* TiAlB4 [Pmmm], on the lattice of ZrAlB4: PBE calculated electronic band gap 0.0 eV
* α-cesium chloride, P = 2 GPa: HSE06@PBE calculated electronic band gap 6.5 eV; vs observed: CsCl (Pm-3m) at ambient pressure: band gap = 8.1 eV
* magnesium tantalate (MgTa2O6) [Cmmm, No. 65]: RPBE calculated electronic band gap 2.6 eV; vs observed: MgTa2O6 (P42/mnm): band gap = 4.28 eV (absorption edge in optical transmission)
* MoW3S8 [Imm2], -1% biaxial strain in the (010) plane: GFN1-xTB (tight binding) calculated electronic band gap 1.6 eV; vs observed: Mo0.25W0.75S2 (alloy, P63/mmc): band gap = 2.27 eV (1 layer, 300 K, scanning tunnelling spectroscopy)